| crystal | symmetry | case | functional | remark | result | experiment |
|---|---|---|---|---|---|---|
| Ac5SnTe4 | I4/m | - | r2SCAN meta-GGA | - | K_0 52 GPa | - |
| Ti3GeN | #63 | - | r2SCAN+rVV10 | - | magnetic moment 0.00 μB/atom | - |
| In3GaSnSb2Te | #8 | neutral Vac_Te center | r2SCAN+rVV10 | - | total magnetic moment change ΔM upon vacancy formation 0.00 μB | - |
| Mg3Al2N4 | C2/c | (100) surface | r2SCAN meta-GGA | - | E_vac − E_VBM 3.59 eV | - |
| Sm2Pd5Cu5 | Pmmm | (112) surface | r2SCAN meta-GGA | - | surface energy σ 1.57 J m⁻² | - |
| Bi7TiSb24Se48 | #8 | - | r2SCAN+rVV10 | the magnetic order is undecided | magnetic moment 0.01 μB/atom | - |
| K3AuGe4 | #59 | - | r2SCAN+rVV10 | - | elongation of the equilibrium crystal shape 1.556; ECS flatness 1.13; Wulff area ratio A_{hkl}/A_total for the dominant form 42 %; weighted surface energy of the Wulff shape 0.43 J m⁻²; formation energy at a particle size of 5 nm -0.191 eV per atom; equilibrium morphology sphericity 0.90 | - |
| OsSbTe | P21/c | - | r2SCAN meta-GGA | - | shear elastic modulus 90 GPa; elastic modulus (E) 220 GPa | - |
| Cu2Al2Se3S | #5 | (110) facet | r2SCAN+rVV10 | from the mean of two faces 0.5 eV apart | semilocal EA 3.71 eV; ionization potential (semilocal DFT) 5.40 eV | - |
| dolomite-type SrSn(BO3)2 | - | - | r2SCAN+rVV10 | - | V/N 11.8 A^3/atom | volume = 11.82 Å³/atom (diffraction) |
| Hf3NiC | #63 | (011) facet, NM calculation | r2SCAN meta-GGA | - | E_vac − E_F 3.85 eV | - |
| MgCd2Se3 | #44 | (010) facet | the study of adsorption in HSE06+D4 (starting from r2SCAN+rVV10's structures) | - | adsorption energy of oxygen from HSE06 with the D4 dispersion correction 2.15 eV; adsorption energy of sulfur from HSE06 with the D4 dispersion correction 0.89 eV; difference in adsorption energies ΔE_ads(O) − ΔE_ads(S) from D4-corrected HSE06 1.258 eV | - |
| YBiO3 | R3c | (11-23) surface | r2SCAN meta-GGA | perhaps lowered by a distortion | surface energy σ 0.94 J m⁻² | - |
| Hf3NbMn8 | #156 | - | r2SCAN meta-GGA | - | magnetic moment 0.00 μB/atom | - |
| AgGaTeSe | #24 | - | r2SCAN meta-GGA | - | optical dielectric constant calculated with r2SCAN 8.84 | - |
| α-NiS | #194 | O_i center | r2SCAN meta-GGA | may include the filling of a band, for that concentration alone, with a doubt in its output, with the framework broken | E_b of one added O atom -2.77 eV | - |
| La2Pt4B | P21/m | (100) surface | GGA-PBEsol | - | E_vac − E_F 3.63 eV | - |
| CuAu-type InGaAs2 | - | - | r2SCAN+rVV10 | - | density 5.50 g/cm^3; energy above the lowest-energy combination of other phases 23 meV per atom; energy of cohesion 3.33 eV per atom | - |
| FeNiCuGe2 | #51 | - | r2SCAN meta-GGA | - | calculated bandgap 0.00 eV | - |
| MgCd7Al8Sb8Te8 | #1 | - | HSEsol | - | enthalpy of formation -0.41 eV per atom | - |
| Y2Ge2O7 | #11 | (001) facet | r2SCAN meta-GGA | - | surface energy σ 1.00 J m⁻² | - |
| Mo4N3 | #194 | - | r2SCAN meta-GGA | - | enthalpy of formation -0.43 eV per atom | - |
| NaRe2O6 | #225 | - | r2SCAN meta-GGA | - | magnetic moment 0.00 μB/atom | - |
| Pr3Th5As8 | R-3m | interstitial C | r2SCAN+rVV10 | sensitive to the k-mesh | E_b of one added C atom -1.77 eV | - |